First-principles data

Q: What does PBE+D3(BJ) give for SnPtS4 [P3m1, No. 156] (+0.8% biaxial strain parallel to (0001))?
A: The static permittivity is 15.5.

Task: estimate the PET-OMAD-S (machine-learned potential) result for Hf2ZrTiO8 [P-42m, No. 111] (-0.5% biaxial strain parallel to (001)).
Answer: volume 10.5 Å³/atom

Q: What does DFT-PBEsol give for CoNiB [Ima2, No. 46] (-0.8% biaxial strain parallel to (001))?
A: The volume is 8.3 Å³/atom.

Q: What does HSE06@PBE give for GeSi2C3 [P63mc, No. 186]?
A: The theoretical smallest direct gap is 4.119 eV.

Task: estimate the DFT-PBEsol result for kesterite Cu2ZnSnS4 (ε_[001] = +1%, uniaxial).
Answer: energy relative to the unstrained cell 0.293 meV/atom and uniaxial stress, positive in tension 0.530 GPa

Task: estimate the DFT-PBE result for ScSb [Fm-3m, No. 225] (in the ScBi lattice).
Answer: elastic constant C44 24.08 GPa

Q: What does PBE+D3(BJ) give for Sb4Se3Te3 [P-1, No. 2] (-1% biaxial strain parallel to (001)) (remark: doubtful: it relaxed to a cell whose proportions differ from the given one's by over 8%)?
A: The volume is 28.6 Å³/atom.

Q: What does rev-vdW-DF2 give for ScGaN2 [R-3m, No. 166] (in the ScAlN2 lattice)?
A: The theoretical smallest direct gap is 2.878 eV.

Q: What does DFT-r2SCAN give for LaLuAl2O6 [P-3m1, No. 164] (3 GPa)?
A: The hole mass (harmonic mean over directions) is 2.044 m_e.

Task: estimate the SevenNet-0 (machine-learned potential) result for RhBi2 [P21/c] (-3% biaxial strain in the (001) plane).
Answer: volume 25.1 Å³/atom
Experiment gives unstrained RhBi2 (P21/c) a volume of 24.14 Å³/atom (diffraction).

Q: What does DFT-PBE give for Ca2BiTaO6 [I4/m]?
A: The theoretical band gap is 2.57 eV.

Q: What does SevenNet-0 (machine-learned potential) give for Tl4AsF [R-3m] (+1% uniaxial strain along [11-20])?
A: The energy relative to the unstrained cell is -0.339 meV/atom and the uniaxial stress, positive in tension is -0.268 GPa.

Task: estimate the revTPSS result for Hf2ZrNbO8 [Pmm2, No. 25] ((001) plane strained biaxially by +1.5%, remaining dimensions unchanged) (remark: doubtful).
Answer: density of states within about 0.4 eV of the Fermi level 0.249 states/eV per atom

Q: What does DFT-HSE06 give for GaAl2P3 [P3m1, No. 156]?
A: The theoretical smallest direct gap is 3.157 eV.

Q: What does rVV10 give for 2H-WS2 [P63/mmc] (+3% biaxial strain in the (0001) plane)?
A: The volume is 19.5 Å³/atom.
Measurements on unstrained WS2 (P63/mmc) find a volume of 17.68 Å³/atom (diffraction).

Q: What does DFT-r2SCAN give for Lu [P63/mmc]?
A: The density of states within about 0.2 eV of the Fermi level is 1.652 states/eV per atom and the mean Fermi velocity is 3.028 10⁵ m/s.